First-principles data

compound; space group; system; method; remark; result; lab value
TiCoAl; I4mm; -0.5% uniaxial strain along [001]; r²SCAN+rVV10; -; "ρλ figure of merit for basal-plane transport 12.24 10⁻¹⁶ Ω m²; (ρλ)_c 14.36 10⁻¹⁶ Ω m²; E_strained − E_unstrained 0.134 meV atom⁻¹; uniaxial stress σ (positive in tension) -0.572 GPa"; -
Zr3ON; R32; -; LAK; doubtful: it includes the strain energy of another functional's geometry; E_f -1.89 eV atom⁻¹; -
CaAl2C2; P-3m1; -; r2SCAN meta-GGA; -; "reciprocal of the direction-averaged inverse hole effective mass 0.476 m₀; GH 117.5 GPa; aggregate Young's modulus Y (VRH) 272.1 GPa; C11 315.8 GPa; C12 58.12 GPa"; -
LaSc3S4; Pm-3m; +1.5% biaxial strain in the (001) plane; HSE06 hybrid DFT; -; "density of states within about 0.2 eV of the Fermi energy 0.482 states/eV per atom; E_strained − E_unstrained 6.817 meV atom⁻¹; mean biaxial stress (tension positive) 3.497 GPa"; -
FeAsSiO; P4mm; -; DFT (PBEsol); not the ground state; cell volume per atom 16.3 Å3/atom; -
ZrHf2S2Se4; C2; -; rVV10; -; reciprocal of the direction-averaged inverse hole effective mass 0.485 m₀; -
NaAuGeSe2; P2/c; -; DFT (PBEsol); -; static εr 21.9; -
Mg2Si2P3As; C2; -; r²SCAN+D4; without LO-TO splitting; highest optical phonon frequency at Γ 481 cm^-1; -
SrAl2H2; P-3m1; -; revTPSS; doubtful: it includes the strain energy of another functional's geometry; E_f -0.33 eV atom⁻¹; -
Ga4AlAs2Bi3; Imm2; -; DFT (PBEsol); without LO-TO splitting; highest optical phonon frequency at Γ 321 cm^-1; -
CaSr4; R-3m; -; r²SCAN+SOC; -; cell volume per atom 53.2 Å3/atom; -
Zn4SSe3; P3m1; -; PET-OMAD-S (machine-learned potential); -; E_f -0.70 eV atom⁻¹; -
SnSe2O6; P2_1/c; +1.2% biaxial strain in the (100) plane; HSE06 hybrid DFT; -; "a-axis lattice constant 4.860 Å; b-axis length 8.682 Å; unit-cell edge length c 7.277 Å; mass density 4.405 g cm⁻³; mean nearest-neighbor separation 1.733 Å; distance from oxygen to the closest atom in its first coordination shell 1.687 Å"; "SnSe2O6 (P21/c): a = 4.784, b = 8.529, c = 6.943 Å (single crystal, single-crystal X-ray diffraction, on the paper's own axes); unstrained SnSe2O6 (β, monoclinic, P21/c): density 4.68 g/cm³ (single crystal, calculated from X-ray cell)"
In4Se3S; R3m; -; HSE06+D3(BJ); without LO-TO splitting; highest optical phonon frequency at Γ 277 cm^-1; -
MgHgSn2As3P; P1; -; PET-OMat-S (machine-learned potential); without LO-TO splitting; highest optical phonon frequency at Γ 326 cm^-1; -
NbMoS3Se; P3m1; -0.75% uniaxial strain along [11-20]; HSE06+D3(BJ); -; cell volume per atom 17.8 Å3/atom; -
GaTaO4; Cmmm; +1% uniaxial strain along [100]; r2SCAN meta-GGA; -; "a-axis lattice constant 6.550 Å; b-axis length 6.672 Å; unit-cell edge length c 3.027 Å; mass density 7.899 g cm⁻³; mean nearest-neighbor separation 1.989 Å; distance from tantalum to the closest atom in its first coordination shell 1.987 Å"; -
CsAuF6; R-3m; +0.5% biaxial strain in the (0001) plane; PBEsol+D3(BJ); -; "E_strained − E_unstrained -0.111 meV atom⁻¹; mean biaxial stress (tension positive) 0.224 GPa"; -
CdMn2SnO6; R3; -; r2SCAN meta-GGA; -; largest single-site spin moment (m_max) 4.128 μ_B; -
Cu2CdTiS4; I-42m; -; PET-MAD-S 1.6 (machine-learned potential); -; B0 79 GPa; -
Cd3Hg2Zn3S8; P3m1; -2% biaxial strain in the (0001) plane; DFT (PBEsol); -; calculated energy gap 0.49 eV; -
LaCoBN; P4/nmm; -; r2SCAN meta-GGA; -; cell volume per atom 12.7 Å3/atom; -
RbCrF6; R-3; -1.2% biaxial strain in the (0001) plane; HSE06 hybrid DFT; -; lowest ω_opt(Γ) (< 0 if imaginary) -207.1 cm^-1; -
CsCdClBr2; P2_1/m; -; WC; -; calculated smallest valence-to-conduction band gap at the same k-point 3.123 eV; -